Calculations on orthorhombic Mg2S8Tm5 (space group No. 71) with r2SCAN, for the best-conducting or the mean polarisation yield a lowest plasmon energy ħω_p (highest-conductivity or averaged polarization) of 1.90 eV.

Calculations on monoclinic Ba2O4Ti with r2SCAN+U yield an elastic shear modulus of 31 GPa and a modulus of elasticity in tension of 82 GPa.

Calculations on orthorhombic In4Se3 (space group No. 58) (temperature: 300) with DFT (r2SCAN) yield a lattice contribution to the thermal conductivity at room temperature, maximized over direction (Boltzmann equation, r2SCAN functional) of 1.07 W/m·K, a directionally averaged lattice thermal conductivity κ_l at room temperature for a monoisotopic composition (Peierls–Boltzmann equation, r2SCAN) of 0.73 W/m·K, a 4-phonon to total scattering rate ratio for heat-carrying modes (phonon BTE, r2SCAN, 300 K) of 17.3 %, a Λ_50 at room temperature (phonon BTE, r2SCAN) of 23.6 nm, a κ_ph,a (300 K, r2SCAN BTE) of 0.41 W/m·K and a lattice thermal conductivity along the b axis at room temperature (BTE, r2SCAN) of 0.70 W/m·K. When In4Se3 (Pnnm) is measured, the thermal conductivity is 1 W/(m K) (polycrystal, 298 K, spark plasma sintered, micron-sized grains).

With DFT (r2SCAN), we obtain for orthorhombic PS2Sc3 (space group No. 71) an atomic volume of 18.1 Å³/atom.

With DFT (r2SCAN), we obtain for Si (space group P42/ncm) a calculated minimum direct band gap of 1.87 eV. When Si (Fd-3m) is measured, the smallest direct gap is 3.4 eV (298 K, at Γ).

Calculations on huntite-type B4Ga3O12Y with r2SCAN+rVV10 yield an atomic volume of 9.5 Å³/atom.

Calculations on Au2Sn (space group P-3m1) with r2SCAN+rVV10 yield a bulk modulus B of 98 GPa.

Calculations on CaAg2Sc2V2SiO12 (space group I41/acd) with DFT (r2SCAN) yield an E_form of -2.73 eV atom⁻¹.

Calculations on rhombohedral LiNaS3ScSeY (space group No. 160) with DFT (r2SCAN) yield a calculated minimum direct band gap of 2.52 eV.

Calculations on zincblende BeSe (temperature: 500) with r2SCAN+rVV10 yield a lattice contribution to the thermal conductivity at 500 K, maximized over direction (Boltzmann equation, r2SCAN functional) of 65.19 W/m·K, a directionally averaged lattice thermal conductivity κ_l at 500 K for a monoisotopic composition (Peierls–Boltzmann equation, r2SCAN) of 104.59 W/m·K, a 4-phonon to total scattering rate ratio for heat-carrying modes (phonon BTE, r2SCAN, 500 K) of 19.0 %, a Λ_50 at 500 K (phonon BTE, r2SCAN) of 82.4 nm, a κ_ph,a (500 K, r2SCAN BTE) of 65.19 W/m·K and a lattice thermal conductivity along the b axis at 500 K (BTE, r2SCAN) of 65.19 W/m·K.

Calculations on cubic Ca3GaN (space group No. 221) with DFT (r2SCAN) yield an E_form of -0.71 eV atom⁻¹.

With hybrid DFT (HSE06), we obtain for NaTmO2 (space group R-3m) (remark: 4f levels left out) a calculated minimum direct band gap of 5.94 eV and a calculated SOC-corrected band gap of 5.90 eV.

Calculations on a monoclinic N3Ti4(121) slab (space group No. 13) with DFT (r2SCAN) yield a surface energy γ of 1.75 J m⁻².

Calculations on orthorhombic NbPo4TaTe2 (space group No. 38) with r2SCAN+rVV10 yield a crystal density of 9.89 g/cc, an E_compound − E_competing phases of 45 meV per atom, a cohesive energy of the solid of 3.97 eV atom⁻¹ and an electronic density of states at the Fermi level N(E_F) of 0.35 per eV per atom.

With Boltzmann equation in r2SCAN, we obtain for monoclinic Ga3InN4 (space group No. 8) a ratio of coherence conductivity κ_c to total lattice thermal conductivity κ_L at room temperature (BTE with the r2SCAN functional) of 0.09 %, an anisotropy factor κ_lat(max)/κ_lat(min) at room temperature from the BTE with the r2SCAN meta-GGA of 1.41, a lattice thermal conductivity along the least conductive direction at room temperature (BTE, r2SCAN) of 67.26 W/m·K, a mean phonon Γ/ω at room temperature (r2SCAN BTE) of 0.28 % and an orientation-averaged phonon thermal conductivity at room temperature from r²SCAN Boltzmann transport calculations of 79.30 W/m·K. Experimentally, In0.25Ga0.75N (alloy, P63mc) has a thermal conductivity of 2.8 W/(m K) (film, 608 nm, 295 K, time-domain thermoreflectance).

Calculations on orthorhombic HfNb4O8 (space group No. 64) with hybrid DFT (HSE06) yield an atomic volume of 12.2 Å³/atom.

With DFT (r2SCAN), we obtain for OsGe2 (space group C2/m) a degree of current spin polarization (negative when minority-spin dominated) of 0.00 %, a minimum plasma energy ħω_p over all directions of 0.47 eV, a maximum plasma frequency over all directions of 1.06 eV, a ρλ product of 185.3 10⁻¹⁶ Ω m², a product of bulk resistivity and mean free path along the most favourable axis of 106.2 10⁻¹⁶ Ω m² and a worst-axis ρλ product of 425.2 10⁻¹⁶ Ω m².

Calculations on triclinic As3Hg4P5 (space group No. 1) with r2SCAN+rVV10 yield an elastic shear modulus of 18 GPa and a modulus of elasticity in tension of 46 GPa.

With Meep, on r2SCAN with the gap of HSE06, we obtain for NaLi11Ag6BiSb5 (space group Pmm2) a WGP extinction ratio at 365 nm of 63.4 dB and a TM transmittance of the wire-grid polarizer at 365 nm of 57 %.

With DFT (r2SCAN), we obtain for trigonal MgS5Zn4 (space group No. 156) a lattice contribution to the thermal conductivity at room temperature, maximized over direction (Boltzmann equation, r2SCAN functional) of 22.89 W/m·K.

With DFT (r2SCAN), we obtain for monoclinic Ca5N6Si2 (space group No. 12) a magnetic moment of 0.00 μ_B/atom.

With DFT (r2SCAN), we obtain for monoclinic Mg5N8Ta2Zr (space group No. 12) an atomic volume of 10.7 Å³/atom.

Calculations on orthorhombic Mg3Te4Tl2 (space group No. 62) with r2SCAN+rVV10 yield a calculated minimum direct band gap of 2.07 eV.

With r2SCAN+rVV10, we obtain for BaPr4Cu4 (space group Immm) a crystal density of 6.44 g/cc, an E_compound − E_competing phases of 62 meV per atom and an electronic density of states at the Fermi level N(E_F) of 0.89 per eV per atom.